Within PBE0, lithium thallium chloride (Li3TlCl6) (No. 12) is found to have a DFT-PBE0 energy gap Eg of 4.33 eV. Within r2SCANh, Mg8Hg3BeS12 (P1) is found to have a theoretical band gap of 3.02 eV. Within HSEsol, clinopyroxene CaZnGe2O6 is found to have a cell volume per atom of 11.7 Å^3/atom. Experimentally, CaZnGe2O6 (C2/c) has a volume of 12.01 Å³/atom (298 K, diffraction). A neutral potassium-site vacancy in K3SbTe3 (No. 198) was studied in r2SCAN+rVV10, where its total magnetic moment change ΔM upon vacancy formation equals 0.91 μ_B. tungsten ruthenium boride (W3Ru5B2) (No. 127) was studied in r2SCAN meta-GGA, where its elongation of the equilibrium crystal habit equals 1.09, its ECS flatness equals 1, its proportion of the equilibrium particle surface occupied by the dominant facet type equals 26 %, its weighted surface energy γ̄ (Wulff shape) equals 2.666 J/m2, its formation energy of a 5 nm nanoparticle equals 0.162 eV atom⁻¹ and its particle sphericity from the Wulff construction equals 0.96. Within r2SCAN meta-GGA, lithium platinum silicide (Li2Pt5Si3) (No. 36) is found to have a shear modulus of elasticity of 37 GPa and a Young's modulus of 104 GPa. AcSeBr (No. 14) was studied in HSE06 hybrid DFT, where its theoretical band gap equals 3.84 eV. Within r2SCAN, against HSE06's band edges, P on Se's site in MgZn3Se4 (I-42m) is found to have an ionization energy of the deepest defect level, measured from the nearer band edge of 0.92 eV and a P acceptor ionization energy of 0.92 eV. zircon-type YCrO4 was studied in r2SCAN+U, where its incompressibility equals 138 GPa. As measured, it has a bulk modulus of 136 GPa (zircon, powder, 300 K, high-pressure XRD). Within r2SCAN+U+rVV10, the beta′-MoO3(10-1) surface is found to have a surface formation energy of 0.53 J/m2. the CrGeO4(110) surface (No. 109) was studied in r2SCAN meta-GGA, where its surface formation energy equals 1.29 J/m2. Within r2SCAN meta-GGA, the (110) surface of GdLu3O6 (Ibca) is found to have a surface formation energy of 1.38 J/m2. sodium uranium titanium oxide (Na2UTiO6) (No. 146) was studied in HSEsol, where its theoretical band gap equals 4.19 eV. The (100) surface of Sc6Te2Se (C2/m) was studied in r2SCAN meta-GGA, where its surface formation energy equals 0.93 J/m2. Within r2SCAN meta-GGA, LaCo10Ga3 (Fmm2) is found to have a magnetization M of 1.09 μB/atom. tin iridium selenide (SnIrSe) (No. 14) was studied in r2SCAN meta-GGA, where its electron DOS mass equals 2.59 m₀, its m*_DOS,h equals 0.62 m₀, its r²SCAN mean hole effective mass mh* equals 0.40 m₀, its smallest splitting between the lowest and next conduction bands near the conduction band minimum equals 0.42 eV, its lightest principal electron mass equals 1.89 m₀ and its electron effective mass in the heaviest direction equals 2.55 m₀. Within HSE06 hybrid DFT, NaSr7Ag8(AsO4)8 (No. 8) (remark: the magnetic order is undecided) is found to have a site magnetic moment (max.) of 0.45 μ_B and a saturation magnetic polarisation Js of 0.01 T. Within vdW-DF3-opt2, Nb2Te (P4/nmm) is found to have a ρ of 8.12 g/cc, a formation energy with respect to competing phases of 8 meV/atom and a density of states at the Fermi level of 0.83 per eV per atom. Within r2SCAN meta-GGA, Ca3(BO3)P (No. 194) is found to have a theoretical band gap of 2.99 eV. Within evGW0 from r2SCAN, Na3SnO3(NH2) (No. 2) is found to have a lowest direct quasiparticle bandgap at the evGW₀ level of 5.45 eV. The (112) face of dysprosium manganese silicide (DyMn2Si2) (No. 139) was studied in r2SCAN meta-GGA, where its work function equals 4.00 eV. indium aluminum phosphide (InAlP2) (No. 115) (start: r²SCAN) was studied in GW (G0W0@r2SCAN), where its theoretical band gap equals 2.45 eV. Measurements on Al0.5In0.5P (alloy, F-43m) find a smallest direct gap of 2.69 eV (film, 5 K). Within r2SCAN meta-GGA, the (10-1) surface of RbV3O8 (P21/m) is found to have a surface formation energy of 0.33 J/m2. rhombohedral LaOF (R-3m) was studied in r2SCAN+rVV10, where its incompressibility equals 124 GPa. hafnium telluride (HfTe5) (No. 63) (scheme: MBD-FI, parts: layers) was studied in HSE06+TS (on r2SCAN+D4's structures), where its E_exf (HSE06+TS) equals 18.22 meV/Å^2. Within r2SCAN meta-GGA, the Mn-Ga compound MnGa2 (No. 123) is found to have a cell volume per atom of 16.3 Å^3/atom. Zr3ON (No. 148) was studied in r2SCAN meta-GGA, where its elongation of the equilibrium crystal habit equals 1, its ECS flatness equals 1, its weighted surface energy γ̄ (Wulff shape) equals 1.84 J/m2, its formation energy of a 5 nm nanoparticle equals -1.743 eV atom⁻¹ and its particle sphericity from the Wulff construction equals 0.95. Within RPBE, the CoSn-type PtTl(0001) surface (remark: relaxed again to a volume 8% larger than its try's) is found to have a ΔE_ads(CO) at the RPBE level of -0.82 eV, a ΔE_ads(COOH) at the RPBE level of 0.28 eV and a ΔE_CO* − ΔE_COOH* calculated with RPBE of -1.09 eV. the Fe-Co-Ga compound Fe7Co4Ga (No. 2) was studied in r2SCAN meta-GGA, where its E_f equals -0.14 eV atom⁻¹. Within r2SCAN meta-GGA, the Co-Al compound Co5Al6 (No. 164) is found to have a site magnetic moment (max.) of 0.69 μ_B, a saturation magnetic polarisation Js of 0.00 T, a magnitude of the spin polarisation P at the Fermi energy of 0.00 % and an energy gain of the FM state over the most stable alternative spin configuration of -6 meV per magnetic atom. MgAl2O4 spinel (No. 227) was studied in G0W0@r2SCAN, where its theoretical smallest direct gap from G0W0 with spin-orbit coupling equals 8.80 eV and its theoretical direct QP gap minus fundamental QP gap (G_0W_0, SOC included) equals 0.00 eV. A neutral nitrogen-site vacancy in B1 YN (N-rich) was studied in r2SCAN meta-GGA, where its defect formation energy equals 2.89 eV.